Calculated properties

| formula | space group | case | functional | remark | result | measured |
|---|---|---|---|---|---|---|
| Ba2TiTaO6 | Fm-3m | - | PBEsol+DMFT | - | maximum long-time d-shell magnetic moment in the paramagnetic phase 0.378 μB; maximum instantaneous local moment of a d shell 1.309 μB; ratio of the quasiparticle effective mass to the band mass 1.608 | - |
| YLuInF7 | Amm2 | - | PBEsol | - | E_form -3.57 eV/atom | - |
| Mn2B2Si | Cmmm | ε_biax = -0.8% in the (001) plane | r2SCAN+rVV10 | - | V/N 8.2 Å³ per atom | - |
| MoRu2Ni | P-6m2 | - | HSE06 | - | calculated energy band gap 0.00 eV | - |
| PdPtAgAl | I4/mmm | with the lattice vectors of PdPtAgGa | SevenNet-0 (machine-learned potential) | - | wavenumber of the lowest-lying optical phonon at the Brillouin zone centre (negative if imaginary) 76.48 cm⁻¹ | - |
| ordered GaAs0.5Sb0.5 | Cm | uniaxial [100] strain of +3%, laterally clamped | LDA | - | strain energy 8.351 meV per atom; uniaxial tensile stress (negative in compression) 3.529 GPa | - |
| ordered K0.5Na0.5TaO3 | Fm-3m | ε_biax = -4.5% in the (001) plane | mBJ | - | calculated energy band gap 3.83 eV | - |
| MgY2In | Immm | - | r2SCAN | - | N(E) within ~0.4 eV of E_F 0.633 states/eV per atom; maximum phonon frequency at Γ (simulation cell) 230.7 cm⁻¹ | - |
| Ta2Ru3Al | Cmmm | - | optB88-vdW | - | E_form -0.52 eV/atom | - |
| Ga2AlP3 | I-4m2 | at 1.5 GPa | r2SCAN | without LO-TO splitting | highest optical phonon frequency at Γ 462 cm⁻¹ | - |
| CsNa2SbS4 | I-42m | - | PBEsol | - | single-crystal elastic constant C33 24.16 GPa; single-crystal elastic constant C44 7.21 GPa; maximum phonon frequency at Γ (simulation cell) 366.9 cm⁻¹; Voigt-Reuss-Hill Poisson ratio ν_VRH 0.312; polycrystalline longitudinal sound velocity 3.304 km s⁻¹; aggregate shear-wave velocity V_S 1.727 km s⁻¹ | - |
| TiMoP2 | P-3m1 | - | PBEsol+SOC | - | E_form -0.96 eV/atom | - |
| Fr3ScF6 | I4/m | - | r2SCAN+D3(BJ) | - | directional harmonic mean hole mass ⟨1/m_h*⟩⁻¹ 3.518 m0 | - |
| SrPdCl6 | R-3 | - | N12 | - | ε_s 8.1 | - |
| WAg3 | Pmmm | - | PET-OMAD-S (machine-learned potential) | without LO-TO splitting | highest optical phonon frequency at Γ 185 cm⁻¹ | - |
| Ba2AgCuAl6 | R-3m | - | PET-OMat-S (machine-learned potential) | - | single-crystal elastic constant C44 23.67 GPa; Voigt-Reuss-Hill Poisson ratio ν_VRH 0.372; polycrystalline longitudinal sound velocity 4.075 km s⁻¹; aggregate shear-wave velocity V_S 1.837 km s⁻¹; Debye temperature from elastic constants 214.2 K | - |
| ordered Sr2Zn0.5Cd0.5Bi2 | Cm | ε_biax = +2.4% in the (001) plane | r2SCAN+rVV10 | - | V/N 34.6 Å³ per atom | - |
| ZrPt2S6 | C2/m | - | rVV10 | without LO-TO splitting | highest optical phonon frequency at Γ 327 cm⁻¹ | - |
| lanthanum indate | P6_3/mmc | - | HSE06 | - | calculated min. direct gap 3.975 eV | - |
| RbCs2TeH | P4/mmm | - | mBJ | - | calculated min. direct gap 3.163 eV | - |
| HfNi2Si2 | I4/mmm | at p = 20 GPa | r2SCAN+rVV10 | - | V/N 12.2 Å³ per atom | - |
| Ba2CdF6 | P-3m1 | - | r2SCAN+D4 | - | E_form -3.61 eV/atom | - |
| ε-Ti2N | P42/mnm | -3% biaxial strain in the (110) plane | PBEsol | - | out-of-plane strain normal to (110) 1.565 % | - |
| SrCa2N2 | P-3m1 | - | PBEsol | - | average electron effective mass 0.26 m0 | - |
| AuAlS2 | R-3m | - | LDA | - | E_form -0.82 eV/atom | - |
| double perovskite Sr2AlTaO6 | Fm-3m | +1% biaxial strain in the (110) plane | HSE06 | - | calculated energy band gap 5.13 eV | - |
| C4Nb7Mo | P3m1 | - | PET-MAD-S 1.6 (machine-learned potential) | - | bulk modulus K 210 GPa | - |
| Ba2MgCdZn2Se6 | C2/m | - | PET-OMat-S (machine-learned potential) | without LO-TO splitting | highest optical phonon frequency at Γ 223 cm⁻¹ | - |
| InAl4P4N | R3m | - | optB86b-vdW | doubtful: it includes the strain energy of another functional's geometry | E_form -0.50 eV/atom | - |
| cadmium(II) sulfide | P6_3mc | at p = 6 GPa | PBEsol | - | V/N 22.8 Å³ per atom | CdS (F-43m) at ambient pressure: volume = 24.81 Å³/atom (diffraction) |
| Hf2TiV6Mn3 | Immm | - | PBEsol | - | V/N 13.7 Å³ per atom | - |
| VB2 | R-3m | - | r2SCAN-L | - | N(E) within ~0.2 eV of E_F 0.524 states/eV per atom; average band velocity magnitude at E_F 4.022 10⁵ m/s | - |